arsenopyrite-type RuSbTe in P21/c; HSE06; calculated Eg (direct): 1.58 eV; vs observed: band gap = 0.5 eV (thermal gap, from data above 500 K, resistivity vs temperature)
rhombohedral Ba3 Mo2 O9 in R-3c; r²SCAN; calculated Eg (direct): 3.19 eV
cubic Ac1 Sb1 in Fm-3m; HSE06; calculated Eg (direct): 0.64 eV; calculated energy gap including spin-orbit interaction: 0.00 eV; calculated density: 7.42 g/cm^3; signed distance to the hull of all other phases (positive above): -331 meV/atom
monoclinic As1 Se2 in C2; HSE06; calculated Eg (direct): 1.98 eV
trigonal Bi1 Ga1 O6 Te1 in P312; HSE06; calculated Eg (direct): 3.74 eV; vs observed: band gap = 3.49 eV (298 K, UV-vis diffuse reflectance)
hexagonal F1 La1 Se1 in P6₃/mmc; HSE06; calculated Eg (direct): 2.62 eV; vs observed: band gap = 2.81 eV (powder, diffuse reflectance)
Th3AsN3 in R-3; HSE06; calculated Eg (direct): 1.07 eV
tetragonal Ag1 Cu1 Ge1 Hg1 Te4 in I-4; HSE06; calculated Eg (direct): 0.48 eV; calculated energy gap including spin-orbit interaction: 0.24 eV
KGdS2 in R-3m; HSE06; calculated Eg (direct): 3.30 eV; calculated energy gap including spin-orbit interaction: 3.25 eV; vs observed: KGdS2 (R-3m): band gap = 3.76 eV (doped, band edge in photoluminescence excitation)
Pb2SnO4 in P42/mbc; HSE06; calculated Eg (direct): 3.31 eV
monoclinic As1 Cd1 P1 Si1 in Cc; r2SCAN+rVV10; calculated Eg (direct): 1.39 eV
orthorhombic Ca2 Cl5 Tl1 in Cmcm; HSE06; calculated Eg (direct): 5.78 eV; calculated energy gap including spin-orbit interaction: 5.01 eV
chalcopyrite CuAlS2 in I-42d; HSE06; calculated Eg (direct): 3.16 eV; vs observed: band gap = 3.5 eV (chalcopyrite, direct)
cubic Bi1 Co1 Ti1 in F-43m; r2SCAN+rVV10; calculated Eg (direct): 1.78 eV
tetragonal As4 Cd1 In2 Si1 in I-42m; HSE06; calculated Eg (direct): 0.98 eV; calculated energy gap including spin-orbit interaction: 0.89 eV
orthorhombic As1 P1 Si1 Zn1 in I2₁2₁2₁; HSE06; calculated Eg (direct): 1.87 eV; calculated energy gap including spin-orbit interaction: 1.77 eV
Te2SO7 in Pmn21; HSE06; calculated Eg (direct): 5.03 eV
Mg2GeSiN4 in I-4; HSE06; calculated Eg (direct): 4.88 eV; calculated energy gap including spin-orbit interaction: 4.78 eV
monoclinic Ge1 O5 Sc2 in C2/c; HSE06; calculated Eg (direct): 5.96 eV
trigonal In4 O9 Sc2 in P-3c1; HSE06; calculated Eg (direct): 4.19 eV; calculated energy gap including spin-orbit interaction: 4.06 eV
HgGaSbTe in R3m; HSE06; calculated Eg (direct): 0.22 eV; calculated energy gap including spin-orbit interaction: 0.00 eV
tetragonal As4 Ga2 Sn1 Zn1 in I-42m; HSE06; calculated Eg (direct): 1.03 eV; calculated energy gap including spin-orbit interaction: 0.92 eV
monoclinic Sr₂CdWO₆; HSE06; calculated Eg (direct): 4.84 eV; calculated energy gap including spin-orbit interaction: 4.62 eV; calculated density: 6.91 g/cm^3; signed distance to the hull of all other phases (positive above): -18 meV/atom
rhombohedral F6 Sb1 Tl1 in R-3m; r2SCAN+U; calculated Eg (direct): 5.15 eV